Simulation summary

Formula; Symmetry; Method; Result; experiment
body-centered cubic rubidium; -; PBEsol; volume 86.2 Å³ per atom; volume = 87.10 Å³/atom (5 K, diffraction)
rhombohedral Ga1 In1 O2; R3m; PBE+D3; formation energy -1.23 eV per atom; -
trigonal Au1 In1 Sb2; P3m1; PBEsol; "density of states within about 0.2 eV of the Fermi level 0.524 states/eV per atom; mean Fermi velocity 6.549 10⁵ m/s"; -
cubic perovskite barium titanate; -; PBE; volume 13.0 Å³ per atom; volume = 12.87 Å³/atom (diffraction)